Computed values

When Nb5TaCN5 in P3m1, trigonal is calculated with PBEsol, the atomic volume is 10.6 Å³ per atom.
When Zn2SeS in P3m1, trigonal is calculated with r²SCAN+D3(BJ)-ATM, the softest optical mode frequency at q = 0 (negative if unstable) is 46.55 1/cm.
When rock-salt InN is calculated with PBE, the atomic volume is 12.9 Å³ per atom. Measurements on InN (P63mc) find a volume of 15.39 Å³/atom (diffraction).
We ran PBEsol on cubic perovskite CaCsF3 in Pm-3m, cubic (+2% biaxial strain in the (001) plane) and found that its atomic volume is 18.6 Å³ per atom.
When Mn2SeTe in P-6m2, hexagonal is calculated with PBE, the unit-cell parameter a is 3.922 Å, the cell parameter along the c axis is 6.339 Å, the D_calc is 6.224 g/cm³, the mean nearest-neighbour distance is 2.733 Å, the shortest Te–neighbor distance in the first coordination shell is 2.829 Å and the d_max from Te to its first coordination shell is 2.829 Å.
When TiSi2O6 in C222, orthorhombic (+1% uniaxial strain along [100]) is calculated with PBE, the calculated bandgap is 4.25 eV.
When Ti2PbSrO6 in I-42m, tetragonal (+4.5% biaxial strain in the (001) plane) is calculated with PBEsol, the atomic volume is 12.7 Å³ per atom.
We ran r²SCAN on PtPdPI in P3m1, trigonal and found that its formation energy is -0.11 eV/atom.
When Ga4SeS3 in P3m1, trigonal (-1.6% biaxial strain in the (0001) plane) is calculated with GW (G0W0@PBE), the calculated bandgap is 2.35 eV.
When PdIrMn6 in P-6m2, hexagonal is calculated with MACE-MPA-0 (machine-learned potential), the atomic volume is 12.5 Å³ per atom.
We ran LDA on GaIn3N4 in P63mc, hexagonal (-1% biaxial strain in the (10-10) plane) and found that its ΔE vs. the undeformed cell is 2.491 meV atom⁻¹ and its half-trace of the in-plane stress tensor (compression negative) is -2.711 GPa.
When InBiNi2O6 in R3 is calculated with HSEsol (remark: doubtful: a missing or small moment may come from starting with too little spin, or none), the calculated bandgap is 0.00 eV.
When Co4GeSi in P-6m2 (at 2.5 GPa) is calculated with PBEsol, the atomic volume is 10.6 Å³ per atom.
We ran PET-OMat-S (machine-learned potential) on ReSr3H7 in P63/mmc, hexagonal and found that its softest optical mode frequency at q = 0 (negative if unstable) is -143.8 1/cm.
When NiPdPt2Si4 in Pm, monoclinic (+1.5% biaxial strain in the (001) plane, other dimensions held) is calculated with MACE-MPA-0 (machine-learned potential), the ΔE vs. the undeformed cell is 6.921 meV atom⁻¹ and the half-trace of the in-plane stress tensor (compression negative) is 4.922 GPa.
When a two-dimensional structure of BiSbSeTe2 is calculated with PBE, the unit-cell parameter a is 4.277 Å, the mean nearest-neighbour distance is 3.033 Å and the geometric thickness (center to center of the outermost atoms) is 7.191 Å.